Q: What does LDA give for Cs6OTeS [P3m1] (remark: doubtful: it includes the strain energy of another functional's geometry)?
A: The ΔE_mix vs. P-3m1 Cs6OTe2 and P-3m1 Cs6OS2 is 13.03 meV/atom.

Task: estimate the r2SCAN+D3(BJ) result for SrCa3S4 [P4/mmm].
Answer: E_f -2.6 eV/atom

Q: What does r2SCAN+D3(BJ) give for UNI [P4/nmm, #129]?
A: The largest on-site spin moment is 1.618 μB.

Q: What does PBEsol give for InGa3AlN5 [R3m] (-1.6% biaxial strain in the (0001) plane)?
A: The strain energy Es is 7.621 meV/atom and the mean in-plane stress (negative in compression) is -6.530 GPa.

Q: What does AM05 give for PbVO2H [P4/mmm, #123] (remark: not the ground state; doubtful)?
A: The volume is 11 Å3/atom.

Task: estimate the r2SCAN result for ordered Na0.5Li0.5ScTe2 [I-4, #82] (remark: without LO-TO splitting).
Answer: ω_max(Γ) 257 cm^-1

Q: What does N12 give for Ti3InN [Pm-3m]?
A: The volume is 14 Å3/atom.

Q: What does SCAN+rVV10 give for CsSnCl3 [I4/mcm, #140]?
A: The theoretical bandgap is 1.1 eV.
When CsSnCl3 (phase not stated) is measured, the band gap is 2.8 eV.

Q: What does PBEsol give for BaPbTe2 [R3m, #160]?
A: The theoretical Eg (direct) is 1.275 eV.

Q: What does optB88-vdW give for L12 Pt3Sn [Pm-3m, #221]?
A: The volume is 17 Å3/atom.
Experiment gives it a volume of 16.00 Å³/atom (diffraction).

Q: What does HSE06 give for HfCo2Cu [P4/mmm] (remark: doubtful: it includes the strain energy of another functional's geometry)?
A: The E_f is 0.0 eV/atom.

Task: estimate the SevenNet-l3i5 (machine-learned potential) result for TaCo5 [Cmmm].
Answer: volume 12 Å3/atom

Q: What does HSE06 give for Ag3SbO4 [P-43n, #218] (uniaxial strain ∥ [110]: +2%, transverse dimensions constant)?
A: The strain energy Es is 1.049 meV/atom and the uniaxial stress σ (positive in tension) is 1.133 GPa.

Q: What does PBEsol0+SOC give for SrHfF6 [Fm-3m, #225]?
A: The theoretical bandgap is 10.1 eV.

Task: estimate the PBEsol result for Mo2Ru3Al [Cmmm, #65].
Answer: E_f -0.1 eV/atom

Task: estimate the PBEsol result for YAl2Ge2 [P-3m1, #164] (remark: doubtful).
Answer: intraband plasma energy for polarisation parallel to the c axis 1.901 eV and ρ × λ parallel to the c axis 81.87 10⁻¹⁶ Ω m²

Q: What does MACE-MPA-0+D3(BJ) (machine-learned potential) give for Sn2TiS2Se4 [P-3m1, #164] (biaxial ε∥ = -1.5%, (0001) plane)?
A: The strain energy Es is 4.596 meV/atom and the mean in-plane stress (negative in compression) is -2.167 GPa.

Task: estimate the r2SCAN result for GaTaO4 [F-43m, #216] (fixed GaVO4 cell).
Answer: mean NN distance 1.737 angstrom and mean distance between the tantalum site and the 4 closest atoms 1.783 angstrom

Task: estimate the r2SCAN+rVV10 result for Ba2TeI2 [R-3m, #166].
Answer: me* 0.66 mₑ

Q: What does HISS+SOC give for BaSr2Cd2O5 [C2/m]?
A: The lowest optical phonon frequency at Γ (imaginary shown as negative) is -74.63 cm^-1.

Q: What does r2SCAN+D3(BJ)-ATM give for CsLuO2 [P6_3/mmc, #194] (fixed RbLuO2 cell)?
A: The lowest optical phonon frequency at Γ (imaginary shown as negative) is 44.98 cm^-1, the orientationally averaged electronic relative permittivity εr,∞ is 4.098, the n∞ (orientational average) is 2.024 and the ne − no is -0.059.

Q: What does HSE06 give for Ruddlesden-Popper Ba2SnO4?
A: The lattice parameter a is 4.155 angstrom, the c is 13.26 angstrom, the D_calc is 6.636 g/cc, the mean NN distance is 2.229 angstrom, the d_min(O–first shell) is 2.061 angstrom and the longest O–X distance (X = first-shell neighbor) is 2.077 angstrom.
Experimentally, it has a = 4.14, c = 13.295 Å (K2MgF4 type). Experimentally, Ba2SnO4 (I4/mmm) has a density of 6.4 g/cm³ (nanostructure, experimental, nanocrystalline powder, hydrostatic in toluene).

Task: estimate the PBEsol result for ordered Sc0.5In0.5YN2 [Cm, #8].
Answer: volume 13 Å3/atom

Q: What does r2SCAN give for AgSbTe [C2/c, #15] (remark: doubtful: two programs disagree under PBEsol)?
A: The lattice parameter a is 12.04 angstrom, the cell length b is 4.728 angstrom, the c is 12.78 angstrom and the mean distance between the silver site and the 6 closest atoms is 2.987 angstrom.